DFT results

## monoclinic Bi2 Cd3 Cl8 S2 [C2/m]
DFT-LDA results
G_H: 13.24 GPa
modulus of elasticity (Hill average): 36.38 GPa
Voigt-Reuss-Hill Poisson ratio ν_VRH: 0.373
longitudinal sound velocity v_l (polycrystalline): 3.584 km/s
transverse acoustic velocity v_T in polycrystalline form: 1.610 km/s

## FeCoNi2 [Pmma]
r2SCAN meta-GGA results
remark: doubtful: it includes the strain energy of another functional's geometry
E_form: -0.09 eV per atom

## cubic Ti3Sb
SevenNet-0 (machine-learned potential) results
volume per atom: 17.8 A^3/atom
lab value: volume 17.76 Å³/atom (diffraction)

## monoclinic C1 Ge1 O4 [Cc]
SevenNet-l3i5 (machine-learned potential) results
remark: without LO-TO splitting
maximum zone-center phonon frequency (no LO-TO splitting): 1123 cm⁻¹

## Si6O [P-31c]
DFT (PBE) results
volume per atom: 13.3 A^3/atom

## InGaAl2O6 [Cm], +2.25% shear strain between [001] and [010]
HSE06@PBE results
theoretical VBM–CBM gap: 3.86 eV

## NiAs-type IrSn, under uniaxial strain of +3% in the [1-100] direction
PET-OMat-S (machine-learned potential) results
energy relative to the unstrained structure: 5.028 meV per atom
σ (uniaxial, tension positive): 2.729 GPa

## KLiMn3O6 [C2], at 4 GPa
DFT (PBEsol) results
net magnetization: 0.27 μB per atom

## tetragonal Co1 In2 Ni1 [P4/mmm]
BLYP results
net magnetization: 0.21 μB per atom

## rhombohedral Al1 Ga1 O3 [R3m], -1.6% (11-20) biaxial strain
MACE-MPA-0 (machine-learned potential) results
volume per atom: 9.6 A^3/atom

## orthorhombic Ge2 Lu1 Ni1 [Immm]
DFT (PBE) results
volume per atom: 17.2 A^3/atom
lab value: volume 16.95 Å³/atom (293 K, diffraction)

## monoclinic Mn1 O7 Sb2 Zn1 [C2], under uniaxial strain of +1.6% in the [010] direction
HSEsol results
max. atomic spin moment m_s: 4.570 Bohr magnetons